First-principles data

When PdCuAu$_6$ [#139] is calculated with EAM (force field), the single-crystal elastic constant C44 is 52.12 GPa, the Poisson's ratio from the Hill-averaged bulk and shear moduli is 0.405, the v$_L$ (polycrystal) is 3.476 km/s, the S-wave velocity of the polycrystalline material is 1.390 km/s and the Debye temperature from elastic constants is 185.7 K.
When AuCu$_4$In$_3$ [#156] is calculated with PET-OMat-S (machine-learned potential), the single-crystal elastic constant C44 is 10.54 GPa, the Poisson's ratio from the Hill-averaged bulk and shear moduli is 0.418, the v$_L$ (polycrystal) is 3.182 km/s, the S-wave velocity of the polycrystalline material is 1.191 km/s and the Debye temperature from elastic constants is 154.6 K.
When Nb$_6$C$_5$P [#162] is calculated with SevenNet-0 (machine-learned potential), the single-crystal elastic constant C44 is 68.45 GPa, the Poisson's ratio from the Hill-averaged bulk and shear moduli is 0.418, the v$_L$ (polycrystal) is 6.216 km/s, the S-wave velocity of the polycrystalline material is 2.335 km/s and the Debye temperature from elastic constants is 341.6 K.
We ran DFT-PBEsol on KPtH3 [P63/mmc] and found that its single-crystal elastic constant C44 is 5.95 GPa and its Poisson's ratio from the Hill-averaged bulk and shear moduli is 0.281.
We ran PET-OMat-S (machine-learned potential) on Ti$_2$Si$_2$WC$_5$ [#156] and found that its single-crystal elastic constant C44 is 39.15 GPa, its Poisson's ratio from the Hill-averaged bulk and shear moduli is 0.338, its v$_L$ (polycrystal) is 7.010 km/s, its S-wave velocity of the polycrystalline material is 3.468 km/s and its Debye temperature from elastic constants is 504.4 K.
When Cs3TlF4 [R3m] is calculated with SevenNet-l3i5 (machine-learned potential), the single-crystal elastic constant C44 is 7.51 GPa, the Poisson's ratio from the Hill-averaged bulk and shear moduli is 0.276, the v$_L$ (polycrystal) is 2.210 km/s, the S-wave velocity of the polycrystalline material is 1.230 km/s and the Debye temperature from elastic constants is 133.6 K.
When Mg2GeSiN4 [I-4] is calculated with PET-OMAD-S (machine-learned potential), the single-crystal elastic constant C44 is 142.7 GPa, the Poisson's ratio from the Hill-averaged bulk and shear moduli is 0.278, the v$_L$ (polycrystal) is 8.494 km/s, the S-wave velocity of the polycrystalline material is 4.711 km/s and the Debye temperature from elastic constants is 698.4 K.
When gamma′-Ni3Al [Pm-3m] is calculated with HSE03, the single-crystal elastic constant C44 is 132.3 GPa, the largest local magnetic moment (spin contribution) is 0.530 Bohr magnetons, the Poisson's ratio from the Hill-averaged bulk and shear moduli is 0.297, the v$_L$ (polycrystal) is 6.193 km/s, the S-wave velocity of the polycrystalline material is 3.330 km/s and the Debye temperature from elastic constants is 495.6 K. When it is measured, the C44 is 125.8 GPa (cubic L12, single crystal), the ordered moment is 0.075 μB (cubic Cu3Au type (L1_2), for Ni, magnetisation), the Poisson's ratio is 0.305 (cubic L12, ceramic, 300 K) and the Debye temperature is 462 K (from elastic constants, from measured elastic constants).